ordered Mg0.6Zn0.4Te [No. 119], ε = +2.25% along [001], all other strain components zero
functional: HSE06 hybrid DFT
calculated VBM–CBM gap: 2.53 eV

cadmium diarsenide (CdAs2) [No. 98], ε = -2.25% along [110], all other strain components zero
functional: DFT-LDA
lowest q = 0 optical phonon frequency ν_opt (minus sign if imaginary): 47.26 cm^-1

AlSb [F-43m], -2% uniaxial strain along [111]
functional: PET-OMat-S (machine-learned potential)
average κL at 300 K: 36.59 W m-1 K-1
300 K lattice thermal conductivity (LTC) transverse to the c axis: 36.81 W m-1 K-1
κL along the c axis at 300 K: 36.13 W m-1 K-1
directionally averaged lattice thermal conductivity at 300 K without isotope scattering: 37.38 W m-1 K-1
measured: unstrained AlSb (F-43m): thermal conductivity = 0.57 W/(cm K) (300 K, lattice part), thermal conductivity = 57 W/(m K) (300 K, handbook value); unstrained AlSb (cubic, F-43m): thermal conductivity = 0.57 W/(cm K) (300 K)

Tl5Br3I2 [C2/m]
functional: r2SCAN meta-GGA
formation energy from the elements: -0.97 eV/atom

titanium nitride (TiN), biaxial ε∥ = +1%, (001) plane
functional: r²SCAN+D3(BJ)
density of states N(E) averaged over approximately EF ± 0.2 eV: 0.407 states/eV per atom
average Fermi velocity: 7.265 10⁵ m/s
orientationally averaged unscreened plasma frequency: 7.831 eV
in-plane Drude plasma frequency: 7.781 eV
Drude plasma frequency for light polarized along c: 7.930 eV
ρ0λ averaged over transport directions: 6.051 10⁻¹⁶ Ω m²
measured: unstrained TiN (Fm-3m): plasma energy = 7 eV

IrZn2Ge [No. 194]
functional: HSE06 hybrid DFT
lowest q = 0 optical phonon frequency ν_opt (minus sign if imaginary): 64.85 cm^-1

Ca4ZnCdAs4 [No. 8]
functional: DFT (PBEsol)
longitudinal sound velocity vl (polycrystalline): 4.456 km/s
transverse wave speed cT in a polycrystalline solid: 2.586 km/s
Debye characteristic temperature from elastic data: 296.9 K

FeMn4 [No. 87], same cell size and shape as FeNi4
functional: DFT (PBEsol)
remark: without LO-TO splitting
maximum zone-center phonon frequency (no LO-TO splitting): 248 cm^-1

MgSnBr6 [No. 148], biaxial ε∥ = +3%, (0001) plane
functional: HSE06 hybrid DFT
calculated minimum direct energy gap: 2.225 eV
ΔE vs. the undeformed cell: 4.553 meV/atom
mean biaxial stress (tension positive): 0.795 GPa

YAuSe2 [No. 166]
functional: EV93
CBM effective mass: 0.34 m₀

Re3Ga [No. 225], same cell size and shape as Mn3Ga
functional: DFT (PBEsol)
lowest q = 0 optical phonon frequency ν_opt (minus sign if imaginary): 184.9 cm^-1

LiPtH [No. 123]
functional: DFT (PBEsol)
density of states N(E) averaged over approximately EF ± 0.2 eV: 0.145 states/eV per atom
Voigt–Reuss–Hill shear modulus: 53.44 GPa
isotropic Young's modulus in the Voigt–Reuss–Hill (VRH) scheme: 138.1 GPa
elastic tensor component C11: 352.9 GPa
elastic tensor component C12: 103.7 GPa
elastic tensor component C13: 38.78 GPa